First-principles data

When orthorhombic TaRuRhCo [Pmmm] (at 7.5 GPa) is calculated with PBE, the mean atomic volume is 13.5 Å3/atom. When marcasite FeTe2 [Pnnm] is calculated with LDA, the mean atomic volume is 20.5 Å3/atom. In the lab, it shows a volume of 21.44 Å³/atom (diffraction). When orthorhombic LiAg3Pd2H4 [Amm2] (uniaxial [100] strain of +1%) is calculated with PBE, the mean atomic volume is 11.5 Å3/atom. When rhombohedral Y3ScO6 [R3] is calculated with SevenNet-0 (machine-learned potential), the mean atomic volume is 14.2 Å3/atom. When BN [P63/mmc] (started as NiAs type) is calculated with GFN1-xTB (tight binding), the mean atomic volume is 5.6 Å3/atom. In experiments on BN (F-43m), the volume is 5.91 Å³/atom (diffraction). We ran PET-OMat-S (machine-learned potential) on hexagonal LaGa2 [P6/mmm] and found that its mean atomic volume is 24.1 Å3/atom. Experimentally, it has a volume of 23.71 Å³/atom (diffraction). When cubic CdZn3Te4 [P-43m] is calculated with Stillinger-Weber (force field), the mean atomic volume is 29.7 Å3/atom. When cubic perovskite KSnI3 [Pm-3m] is calculated with r²SCAN, the mean atomic volume is 48.0 Å3/atom. We ran PBEsol on tetragonal MnFeNi6 [P4/mmm] (-1.5% (110) biaxial strain) and found that its mean atomic volume is 10.5 Å3/atom. When HfZrTi2N4 [Cmmm] (+4.5% biaxial strain in the (001) plane) is calculated with PBE, the mean atomic volume is 11.6 Å3/atom. When rock-salt InAs [Fm-3m] is calculated with PBEsol, the mean atomic volume is 22.6 Å3/atom. When InAs (F-43m) is measured, the volume is 27.79 Å³/atom (diffraction). When InAlSn2O6 [R3] (+0.5% biaxial strain in the (0001) plane) is calculated with PET-OMat-S+D3(BJ) (machine-learned potential), the mean atomic volume is 12.6 Å3/atom. We ran PBEsol on monoclinic BaSrTi2O6 [Cm] (uniaxial [100] strain of +1%) and found that its mean atomic volume is 12.4 Å3/atom. When tetragonal HfTi4N5 [I4/m] (uniaxial [100] strain of -2.4%) is calculated with PBE, the mean atomic volume is 9.9 Å3/atom. We ran PET-MAD-S 1.6 (machine-learned potential) on Rb2CdSe2O6 [R-3m] and found that its mean atomic volume is 17.1 Å3/atom. Experiment gives Rb2CdSe2O6 (R-3m) a volume of 17.07 Å³/atom (298 K, diffraction). We ran PBEsol on willemite-II Si3N4 [I-43d] (+1% (001) biaxial strain) and found that its mean atomic volume is 9.7 Å3/atom. Experimentally, unstrained Si3N4 (P63/m) has a volume of 10.40 Å³/atom (295 K, diffraction). When hexagonal WReS2Se2 [P-6m2] (+1.5% (0001) biaxial strain) is calculated with rev-vdW-DF2, the mean atomic volume is 19.1 Å3/atom. When trigonal CdHgTe2 [P3m1] is calculated with PET-OMAD-S (machine-learned potential), the mean atomic volume is 34.4 Å3/atom. We ran LDA on cubic CoAl3 [Pm-3m] (uniaxial [111] strain of -1.2%) and found that its mean atomic volume is 12.8 Å3/atom. We ran PBEsol on trigonal Hf2P2S [P-3m1] and found that its mean atomic volume is 17.6 Å3/atom. When trigonal Ga2AlAs2Sb [P3m1] is calculated with PBEsol, the mean atomic volume is 24.8 Å3/atom. When SnSb2S2Te2 [I-4m2] is calculated with PET-MAD-S 1.6 (machine-learned potential), the mean atomic volume is 28.4 Å3/atom. We ran PET-MAD-S 1.6 (machine-learned potential) on Hg2AsF [P-6m2] and found that its mean atomic volume is 23.4 Å3/atom. When trigonal Ga2Al2N3As [P3m1] (uniaxial [11-20] strain of -1%) is calculated with CHGNet 0.3.0 (machine-learned potential), the mean atomic volume is 13.4 Å3/atom. When trigonal SiSbI [P3m1] is calculated with rev-vdW-DF2, the mean atomic volume is 28.9 Å3/atom. We ran MACE-MPA-0+D3(BJ) (machine-learned potential) on orthorhombic HfZrO3S [Pmm2] and found that its mean atomic volume is 14.5 Å3/atom. When E-phase TiNiSi (+2% (001) biaxial strain) is calculated with PET-OMAD-S (machine-learned potential), the mean atomic volume is 13.1 Å3/atom. Measurements on unstrained TiNiSi (Pnma) find a volume of 13.19 Å³/atom (diffraction). When SnSi2Ge3 [P3m1] (-1% uniaxial strain along [0001]) is calculated with LDA, the mean atomic volume is 22.8 Å3/atom. When Fe [Fm-3m] is calculated with PET-OMat-S (machine-learned potential), the mean atomic volume is 10.3 Å3/atom. In the lab, it shows a volume of 11.58 Å³/atom (diffraction). We ran PBEsol on simple cubic Bi and found that its mean atomic volume is 33.5 Å3/atom. When Bi (R-3m) is measured, the volume is 35.39 Å³/atom (diffraction). When trigonal BaSrMg4Sb4 [P-3m1] is calculated with PBE, the mean atomic volume is 31.9 Å3/atom. When monoclinic ZrTi2PtSi4 [Pm] is calculated with PET-OMat-S (machine-learned potential), the mean atomic volume is 15.7 Å3/atom.